DFT results

We ran r2SCAN+rVV10 on Bi₂PdMn₂ (I4/mmm) and found that its V/N is 21.6 Å³/atom. We ran DFT (r2SCAN) on Ni₅B₃ (I4/mcm) and found that its V/N is 8.4 Å³/atom. When RuZr₂O₆ (Pmn2₁) is calculated with DFT (r2SCAN), the E_f is -2.83 eV/atom. When MoB₂O₆ (C2) is calculated with AFQMC on cohesion (with the RPA's size correction), the cohesive energy from auxiliary-field quantum Monte Carlo is 6.08 eV/atom and the correlation fraction of the cohesive energy (E_coh^corr/E_coh) is 42 %. When the (103) face of Pd₃Ni₂ (I4/mmm) is calculated with DFT (r2SCAN), the surface formation energy is 1.79 J/m^2. When Ni₃HgO₄ (Pmmm) is calculated with r2SCAN+U, the maximum local moment m_max is 1.68 μ_B, the magnetization is 0.00 T, the modulus of the electron spin polarization P(E_F) is 0.00 % and the ferromagnetic stabilization energy relative to the lowest competing magnetic order is -67 meV per magnetic atom. When the (111) face of SnGeTe₂ (Pm) is calculated with r2SCAN+rVV10, the surface formation energy is 0.37 J/m^2. When MgScCCl (P6₃mc) is calculated with DFT (r2SCAN), the E_f is -1.12 eV/atom. We ran DFT (r2SCAN) on Ga-III (I4/mmm) (ISPIN = 1) and found that its calculated density is 6.49 g/cm³, its cohesive energy (E_coh) is 2.70 eV/atom and its D(E_F) is 0.335 per eV per atom. Measurements on Ga (Cmce) find a cohesive energy of 2.81 eV per atom (0 K). Measurements on Ga (orthorhombic, Cmce) find a density of 5.904 g/cm³ (302.8 K, solid). We ran r2SCAN+U on LiMnO2 (I41/a) and found that its calculated density is 4.31 g/cm³ and its E_compound − E_competing phases is 16 meV atom⁻¹. In experiments on LiMnO2 (orthorhombic, Pmmn), the density is 4.2 g/cm³. When TiHfAuO₅ (P1) is calculated with r2SCAN+U, the calculated density is 8.21 g/cm³ and the E_compound − E_competing phases is 53 meV atom⁻¹. When Ga₃InN₄ (Pmc2₁) is calculated with hybrid DFT (HSE06), the calculated band-gap energy is 2.25 eV. Experiment gives In0.25Ga0.75N (alloy, wurtzite, P63mc) a band gap of 2.71 eV (film, spectroscopic ellipsometry). We ran DFT (r2SCAN) on VCu₃O₆ (P1̄) and found that its E_f is -1.32 eV/atom. When Zn₃O₅C (Cm) (ISPIN = 1) is calculated with r2SCAN+rVV10, the E_f is -1.58 eV/atom. When K2NbSe3 (P63/mcm) (bands: r2scan, kelvin: 600) is calculated with r2SCAN+DMFT on the frontier bands at 600 K, paramagnetic, the paramagnetic DMFT energy gap in a low-energy model of the frontier bands is 0.0 eV and the single-axis long-lived local moment of the paramagnetic phase with the frontier bands treated in DMFT is 1 μ_B. When W₂Ti₃B₄C₃ (P6̄m2) is calculated with DFT (r2SCAN), the E_f is -0.66 eV/atom.